Calculated properties

formula & symmetry & case & theory & result & experiment \\
\hline
Ag & - & - & DFT (PBEsol) & elastic constant C$_{44}$ 53.58 GPa; ħω_p (directional average) 9.209 eV; (ρλ)_avg over directions 8.332 10⁻¹⁶ Ω m²; ν$_{VRH}$ 0.366; longitudinal sound velocity v$_{l}$ (polycrystalline) 3.929 km s⁻¹; S-wave velocity of the polycrystalline material 1.809 km s⁻¹ & C44 45.3 GPa (single crystal, 298 K), plasma energy 9.1 eV (Drude model parameter), Poisson's ratio 0.37 (fcc, annealed), longitudinal speed of sound 3.78 km/s, transverse speed of sound 1.59 km/s (polycrystal, 293 K) \\
HfTaC$_{2}$ & P$\bar{3}$m1 & - & SevenNet-0 (machine-learned potential) & elastic constant C$_{44}$ 103.2 GPa; ν$_{VRH}$ 0.280; longitudinal sound velocity v$_{l}$ (polycrystalline) 5.720 km s⁻¹; S-wave velocity of the polycrystalline material 3.161 km s⁻¹; Debye temperature (elastic) 454.1 K & - \\
AgCuSn3 & P3m1 & - & SevenNet-l3i5 (machine-learned potential) & elastic constant C$_{44}$ 9.75 GPa; ν$_{VRH}$ 0.434; longitudinal sound velocity v$_{l}$ (polycrystalline) 2.990 km s⁻¹; S-wave velocity of the polycrystalline material 1.020 km s⁻¹; Debye temperature (elastic) 120.7 K & - \\
MgLiBi & F-43m & - & DFT (PBEsol) & elastic constant C$_{44}$ 23.78 GPa; ν$_{VRH}$ 0.305; longitudinal sound velocity v$_{l}$ (polycrystalline) 3.166 km s⁻¹; S-wave velocity of the polycrystalline material 1.678 km s⁻¹; Debye temperature (elastic) 197.5 K & - \\
AlNi & R-3m & - & PET-OMAD-S (machine-learned potential) & elastic constant C$_{44}$ 57.10 GPa; ν$_{VRH}$ 0.307; longitudinal sound velocity v$_{l}$ (polycrystalline) 6.123 km s⁻¹; S-wave velocity of the polycrystalline material 3.233 km s⁻¹; Debye temperature (elastic) 467.1 K & AlNi (Pm-3m): Poisson's ratio 0.313 (298 K) \\
AlN & - & - & PET-OMAD-S (machine-learned potential) & elastic constant C$_{44}$ 104.1 GPa; ν$_{VRH}$ 0.248; hardness (Vickers, empirical estimate) 17.67 GPa; longitudinal sound velocity v$_{l}$ (polycrystalline) 10.36 km s⁻¹; S-wave velocity of the polycrystalline material 6.000 km s⁻¹; Debye temperature (elastic) 906.4 K & C44 120 GPa (wurtzite, 300 K), Poisson's ratio 0.25 (hexagonal, ceramic), Knoop hardness 12 GPa (295 K), longitudinal speed of sound 10127 m/s (wurtzite), transverse speed of sound 6.396 km/s (single crystal, average of measured single-crystal elastic constants), Debye temperature 950 K \\
ZrSiO4 & I41/amd & - & DFT (PBEsol) & elastic constant C$_{44}$ 103.8 GPa; highest zone-center phonon frequency of the computed cell 999.0 cm-1; ν$_{VRH}$ 0.301; longitudinal sound velocity v$_{l}$ (polycrystalline) 8.760 km s⁻¹; S-wave velocity of the polycrystalline material 4.678 km s⁻¹; Debye temperature (elastic) 701.1 K & C44 113.6 GPa (zircon, single crystal, set iii of three), Poisson's ratio 0.25 (zircon, 298 K), longitudinal speed of sound 8.935 km/s (zircon, single crystal, 298 K, Hill average from single-crystal elastic constants, ultrasonic pulse), transverse speed of sound 4.828 km/s (zircon, single crystal, 298 K, Hill average from single-crystal elastic constants, ultrasonic pulse), Debye temperature 718 K (single crystal, from elastic constants, mean sound speed from measured single-crystal elastic constants) \\
CsCl-type AlRu & - & - & DFT (PBEsol) & elastic constant C$_{44}$ 138.0 GPa; ν$_{VRH}$ 0.275; longitudinal sound velocity v$_{l}$ (polycrystalline) 6.828 km s⁻¹; S-wave velocity of the polycrystalline material 3.805 km s⁻¹; Debye temperature (elastic) 534.1 K & Poisson's ratio 0.28 (polycrystal, experimental column of Table 8) \\
AlB2-type NbB$_{2}$ & P6/mmm & - & PET-OMAD-S (machine-learned potential) & elastic constant C$_{44}$ 219.6 GPa; ν$_{VRH}$ 0.207; longitudinal sound velocity v$_{l}$ (polycrystalline) 8.462 km s⁻¹; S-wave velocity of the polycrystalline material 5.145 km s⁻¹; Debye temperature (elastic) 810.3 K & Debye temperature 606 K (calorimetric, low-temperature heat capacity) \\
AlGa$_{2}$ScN$_{4}$ & P$\bar{4}$m2 & - & PET-OMat-S (machine-learned potential) & elastic constant C$_{44}$ 83.57 GPa; ν$_{VRH}$ 0.294; longitudinal sound velocity v$_{l}$ (polycrystalline) 7.630 km s⁻¹; S-wave velocity of the polycrystalline material 4.120 km s⁻¹; Debye temperature (elastic) 595.2 K & - \\
AlCu & R-3m & - & PET-OMAD-S (machine-learned potential) & elastic constant C$_{44}$ 45.45 GPa; ν$_{VRH}$ 0.300; longitudinal sound velocity v$_{l}$ (polycrystalline) 5.843 km s⁻¹; S-wave velocity of the polycrystalline material 3.124 km s⁻¹; Debye temperature (elastic) 439.0 K & - \\
rock-salt RbI & - & at 1 GPa & DFT (PBEsol) & elastic constant C$_{44}$ 2.14 GPa; ν$_{VRH}$ 0.335 & RbI (NaCl structure, Fm-3m) at ambient pressure: C44 2.78 GPa (single crystal, 298 K, adiabatic, ultrasonic); RbI (rock salt, Fm-3m) at ambient pressure: Poisson's ratio 0.304 (295 K, Hill average of measured single-crystal constants, ultrasonic pulse) \\
LuAsO4 & I41/amd & - & PET-OMAD-S (machine-learned potential) & elastic constant C$_{44}$ 46.02 GPa; highest zone-center phonon frequency of the computed cell 830.7 cm-1; ν$_{VRH}$ 0.298; longitudinal sound velocity v$_{l}$ (polycrystalline) 5.367 km s⁻¹; S-wave velocity of the polycrystalline material 2.881 km s⁻¹; Debye temperature (elastic) 406.8 K & - \\
MgK$_{2}$I$_{4}$ & I4/mmm & - & PET-MAD-S 1.6 (machine-learned potential) & elastic constant C$_{44}$ 4.70 GPa; ν$_{VRH}$ 0.295; longitudinal sound velocity v$_{l}$ (polycrystalline) 2.602 km s⁻¹; S-wave velocity of the polycrystalline material 1.402 km s⁻¹; Debye temperature (elastic) 134.0 K & - \\
MgSiO$_{3}$ & R$\bar{3}$c & - & MACE-MPA-0+D3(BJ) (machine-learned potential) & elastic constant C$_{44}$ 41.57 GPa; ν$_{VRH}$ 0.272; longitudinal sound velocity v$_{l}$ (polycrystalline) 7.637 km s⁻¹; S-wave velocity of the polycrystalline material 4.273 km s⁻¹; Debye temperature (elastic) 644.8 K & MgSiO3 (orthorhombic): Poisson's ratio 0.216 (single crystal, 298 K, Hill average from single-crystal elastic constants, Brillouin scattering), longitudinal speed of sound 8.078 km/s (single crystal, 298 K, Hill average from single-crystal elastic constants, Brillouin scattering); MgSiO3 (perovskite, Pnma): transverse speed of sound 6.69 km/s (298 K, isotropic average); MgSiO3 (phase not stated): Debye temperature 710 K \\
delafossite ScCuO2 & R-3m & - & PET-OMAD-S (machine-learned potential) & elastic constant C$_{44}$ 7.50 GPa; ν$_{VRH}$ 0.394; longitudinal sound velocity v$_{l}$ (polycrystalline) 6.329 km s⁻¹; S-wave velocity of the polycrystalline material 2.645 km s⁻¹; Debye temperature (elastic) 383.2 K & - \\
GaInN$_{2}$ & R3m & +3% uniaxial strain along [0001] & DFT (PBEsol) & elastic constant C$_{44}$ 57.69 GPa; strain energy 9.769 meV atom⁻¹; applied uniaxial stress (σ > 0 for tension) 8.174 GPa; ν$_{VRH}$ 0.287; longitudinal sound velocity v$_{l}$ (polycrystalline) 6.036 km s⁻¹; S-wave velocity of the polycrystalline material 3.301 km s⁻¹ & - \\
CdTe & - & - & DFT (PBEsol) & elastic constant C$_{44}$ 19.70 GPa; ν$_{VRH}$ 0.349; longitudinal sound velocity v$_{l}$ (polycrystalline) 3.232 km s⁻¹; S-wave velocity of the polycrystalline material 1.558 km s⁻¹; Debye temperature (elastic) 160.4 K & C44 20.44 GPa (zincblende, 300 K), Poisson's ratio 0.4, longitudinal speed of sound 3.4 km/s (zincblende, 300 K), transverse speed of sound 1.7 km/s (zincblende, 300 K), Debye temperature 158 K (sphalerite, best fit to thermal property data) \\
NbLiO$_{2}$ & P6$_{3}$/mmc & - & PET-OMAD-S (machine-learned potential) & elastic constant C$_{44}$ 62.54 GPa; ν$_{VRH}$ 0.219; longitudinal sound velocity v$_{l}$ (polycrystalline) 7.120 km s⁻¹; S-wave velocity of the polycrystalline material 4.272 km s⁻¹; Debye temperature (elastic) 666.8 K & - \\
Al$_{3}$Cu & P4/mmm & - & PET-OMAD-S (machine-learned potential) & elastic constant C$_{44}$ 34.93 GPa; ν$_{VRH}$ 0.313; longitudinal sound velocity v$_{l}$ (polycrystalline) 5.884 km s⁻¹; S-wave velocity of the polycrystalline material 3.069 km s⁻¹; Debye temperature (elastic) 418.4 K & - \\
GaNi & Pm$\bar{3}$m & on the lattice of RuGa & DFT (PBEsol) & elastic constant C$_{44}$ 45.18 GPa; max. atomic spin moment m$_{s}$ 0.000 μB; ħω_p (directional average) 6.617 eV; (ρλ)_avg over directions 7.526 10⁻¹⁶ Ω m²; ν$_{VRH}$ 0.358; longitudinal sound velocity v$_{l}$ (polycrystalline) 3.990 km s⁻¹ & - \\
rock-salt BaS & Fm$\bar{3}$m & - & DFT (PBEsol) & elastic constant C$_{44}$ 18.24 GPa; ν$_{VRH}$ 0.265; longitudinal sound velocity v$_{l}$ (polycrystalline) 4.297 km s⁻¹; S-wave velocity of the polycrystalline material 2.432 km s⁻¹; Debye temperature (elastic) 253.9 K & - \\
GaP & - & - & DFT (PBEsol) & elastic constant C$_{44}$ 67.36 GPa; ν$_{VRH}$ 0.242; hardness (Vickers, empirical estimate) 8.008 GPa; longitudinal sound velocity v$_{l}$ (polycrystalline) 6.119 km s⁻¹; S-wave velocity of the polycrystalline material 3.571 km s⁻¹; Debye temperature (elastic) 433.6 K & C44 70.47 GPa (single crystal, 300 K), Poisson's ratio 0.31 (single crystal), Knoop hardness 9.45 GPa (25 g load, varies by ±1550 MPa with indenter orientation), longitudinal speed of sound 6.3 km/s, transverse speed of sound 3.75 km/s, Debye temperature 446 K (300 K) \\
Ga2PBi & I-42d & - & PET-OMAD-S (machine-learned potential) & elastic constant C$_{44}$ 40.14 GPa; ν$_{VRH}$ 0.273; longitudinal sound velocity v$_{l}$ (polycrystalline) 3.865 km s⁻¹; S-wave velocity of the polycrystalline material 2.161 km s⁻¹; Debye temperature (elastic) 245.1 K & - \\